AgAl3 (Cmmm, #65), +0.8% [010] uniaxial strain; PBEsol; a-axis length 5.634 Å; lattice parameter b 8.067 Å; lattice constant c 2.875 Å; mass per unit volume 4.798 g cm⁻³; mean nearest-neighbour distance 2.817 Å; shortest Al–neighbor distance in the first coordination shell 2.817 Å
cubic potassium antimonide (Fm-3m, #225), at p = 1 GPa; LDA; a-axis length 8.048 Å; mass per unit volume 3.046 g cm⁻³; mean nearest-neighbour distance 3.485 Å; shortest Sb–neighbor distance in the first coordination shell 3.485 Å; longest center-to-vertex distance in the Sb coordination polyhedron 3.485 Å; ΔV/V0 -5.105 %; vs measured: K3Sb (Fm-3m) at ambient pressure: a = 8.493 Å (powder); K3Sb (cubic, Fm-3m) at ambient pressure: density 2.59 g/cm³ (X-ray density)
ordered Sn0.5Ge2.5N4 (R-3m, #166), (11-20) in-plane biaxial strain of -2.4%; r²SCAN; a-axis length 5.814 Å; lattice constant c 14.24 Å; mass per unit volume 6.968 g cm⁻³; mean nearest-neighbour distance 1.912 Å; shortest Ge–neighbor distance in the first coordination shell 1.852 Å; longest center-to-vertex distance in the Ge coordination polyhedron 2.027 Å
InGe2SbS5, sheet; r²SCAN; a-axis length 3.845 Å; mean nearest-neighbour distance 2.646 Å; vertical distance between the top and bottom atoms 12.44 Å; shortest S–neighbor distance in the first coordination shell 2.523 Å; longest center-to-vertex distance in the S coordination polyhedron 2.895 Å
PbZnS2 (Cm), +1.5% biaxial strain in the (010) plane; PBEsol; a-axis length 13.06 Å; lattice parameter b 3.724 Å; lattice constant c 4.063 Å; mass per unit volume 5.670 g cm⁻³; mean nearest-neighbour distance 2.407 Å; shortest Zn–neighbor distance in the first coordination shell 2.241 Å
ordered Sn0.25Ge0.25Si0.5O2 (Cmm2, #35); PBEsol; a-axis length 6.139 Å; lattice parameter b 6.275 Å; lattice constant c 5.773 Å; mass per unit volume 5.607 g cm⁻³; mean nearest-neighbour distance 1.819 Å; shortest Sn–neighbor distance in the first coordination shell 2.017 Å
SnSi3O8 (Cmmm); PBEsol; a-axis length 6.040 Å; lattice parameter b 6.222 Å; lattice constant c 5.673 Å; mass per unit volume 5.156 g cm⁻³; mean nearest-neighbour distance 1.809 Å
EuPt4Sn4 (P63/mmc, #194); PBE+U; a-axis length 4.549 Å; lattice constant c 22.75 Å
Na2MnInF7 (Ima2, #46); PBE+U; a-axis length 10.99 Å; lattice parameter b 7.828 Å; lattice constant c 7.695 Å
AlB2-type yttrium diboride (P6/mmm, #191); PBEsol; a-axis length 3.273 Å; lattice constant c 3.822 Å; mass per unit volume 5.176 g cm⁻³; mean nearest-neighbour distance 2.156 Å; vs measured: a = 3.3 Å (AlB2 type), density 5.07 g/cm³ (AlB2 type, X-ray density)
Si5C3Ge2 (R3m, #160), (0001) in-plane biaxial strain of +3%; PBE; a-axis length 3.385 Å; lattice constant c 43.57 Å; mass per unit volume 3.706 g cm⁻³; mean nearest-neighbour distance 2.007 Å; shortest C–neighbor distance in the first coordination shell 1.899 Å; longest center-to-vertex distance in the C coordination polyhedron 2.033 Å
zinc blende gallium arsenide (F-43m, #216); PBEsol; a-axis length 5.661 Å; mass per unit volume 5.295 g cm⁻³; mean nearest-neighbour distance 2.451 Å; shortest interatomic distance involving Ga 2.451 Å; vs measured: a = 5.653 Å (zincblende, table headed low temperature), density 5307 kg/m³ (cubic, single crystal)
InGa2BN4 (P3m1, #156), at p = 8 GPa; r²SCAN; a-axis length 3.089 Å; lattice constant c 10.27 Å; mass per unit volume 6.282 g cm⁻³; mean nearest-neighbour distance 1.803 Å; shortest In–neighbor distance in the first coordination shell 2.037 Å; longest center-to-vertex distance in the In coordination polyhedron 2.100 Å
ordered Hg0.5Zn0.5Se (P3m1, #156), +2.4% [1-100] uniaxial strain; PBEsol; a-axis length 4.207 Å; lattice constant c 20.48 Å; mass per unit volume 6.849 g cm⁻³; mean nearest-neighbour distance 2.510 Å; shortest Zn–neighbor distance in the first coordination shell 2.430 Å; longest center-to-vertex distance in the Zn coordination polyhedron 2.533 Å
CoAg2Cu (P2/m, #10), (010) in-plane biaxial strain of +0.8%; PBEsol; a-axis length 4.718 Å; lattice parameter b 2.646 Å; lattice constant c 4.807 Å; mass per unit volume 9.969 g cm⁻³; mean nearest-neighbour distance 2.646 Å; shortest Co–neighbor distance in the first coordination shell 2.646 Å
CuAlAsBr (I212121), +1.6% biaxial strain in the (001) plane; PBE; a-axis length 6.002 Å; lattice parameter b 6.206 Å; mass per unit volume 3.883 g cm⁻³; mean nearest-neighbour distance 2.402 Å; shortest Al–neighbor distance in the first coordination shell 2.425 Å; longest center-to-vertex distance in the Al coordination polyhedron 2.530 Å